First-principles data

[HSE06+D3] monoclinic ordered Hf₀.₅Zr₀.₅Br₄ (No. 3): cell volume per atom = 34.7 Å3/atom
[PBEsol] orthorhombic ZrRhPdPt (No. 47): cell volume per atom = 15.4 Å3/atom
[r2SCAN] Cu2GeO3 (Cc): cell volume per atom = 12.4 Å3/atom
[r2SCAN+rVV10] orthorhombic CrAlSe₃ (No. 36): cell volume per atom = 22.4 Å3/atom
[r2SCAN] tetragonal Ta₃W₂Ni (No. 123): cell volume per atom = 16.0 Å3/atom
[PBEsol] hexagonal VO (No. 189) (remark: doubtful): cell volume per atom = 9.4 Å3/atom; vs experiment: VO (Fm-3m): volume = 8.74 Å³/atom (diffraction)
[r2SCAN] triclinic Rb₃GaF₆ (No. 2): cell volume per atom = 18.1 Å3/atom
[HSE06] rhombohedral Bi₂CrInO₆ (No. 146): cell volume per atom = 13.2 Å3/atom
[r2SCAN] Ni5AuSn6 (R-3), -0.75% biaxial strain in the (0001) plane: cell volume per atom = 17.7 Å3/atom
[BEEF-vdW] trigonal GeGaSbSe (No. 156): cell volume per atom = 30.3 Å3/atom
[PBEsol] In7AlAs8 (F-43m): cell volume per atom = 27.5 Å3/atom
[r2SCAN+rVV10] Pb3SeO4I2 (Amm2): cell volume per atom = 21.6 Å3/atom